- Au₄In₄SnSb₃ in Amm2: SCAN (remark: doubtful: it includes the strain energy of another functional's geometry) E_f -0.21 eV per atom
- RuCoNiAl in F4̄3m: DFT-PBEsol a-axis length 5.745 angstrom, mass per unit volume 8.608 g/cm³, average distance from each atom to its closest neighbor 2.487 angstrom, minimum nearest-neighbour distance 2.487 angstrom
- lithium zirconium nitride (Li₂ZrN₂) in P3̄m1, (101̄1) facet, 5.0 Å film: DFT-PBE ionization potential 2.81 eV
- InGaAlSbAs₂ in C2: DFT-PBEsol (remark: doubtful: the gap is so narrow that the bands may be inverted) directionally averaged hole effective mass (harmonic mean) 0.056 m₀
- BaPbZr₂O₆ in Pmm2: rSCAN calculated largest gap near E_F 3.813 eV, calculated energy of the lowest unoccupied state relative to the highest occupied state 3.813 eV
- Zr2CS MAX phase in P63/mmc, Se substituting for S, 1 in 8: revTPSS average DOS within approximately ±0.4 eV of the Fermi level 0.234 states/eV per atom
- Ga₂AlAs₃ in P3m1: HSEsol calculated largest gap near E_F 1.262 eV, calculated energy of the lowest unoccupied state relative to the highest occupied state 1.262 eV
- silica (SiO₂) in Pna2₁: DFT-PBEsol calculated minimum direct band gap 5.733 eV; vs lab value: SiO2 (P42/mnm): optical gap = 8.75 eV (single crystal, 290 K, optical absorption threshold)
- zincblende aluminum arsenide in F4̄3m, (110) facet, 4.1 Å film: DFT-PBE EA 3.69 eV; vs lab value: AlAs (F-43m): electron affinity = 3.5 eV (approximate value)
- CrZrN₂ in P4/mmm: MACE-MPA-0 (machine-learned potential) minimum optical phonon frequency ω_min at the Γ point (imaginary modes negative) 128.6 cm⁻¹
- In₂GaSbAs₂ in P3m1, germanium on the gallium site (next to 3 As and 1 Sb), 1 in 6: DFT-r2SCAN a-axis length 4.344 angstrom, lattice parameter c 21.22 angstrom, mean dopant-site bond length (CN = 4) 2.665 angstrom, relative change in volume per atom 0.701 %
- Na₂Sr₂CS in P6̄, neutral vacant sodium site (6-fold site), 36-atom cell, from the pure elements: PET-OMat-S+D3(BJ) (machine-learned potential) defect formation energy 0.36 eV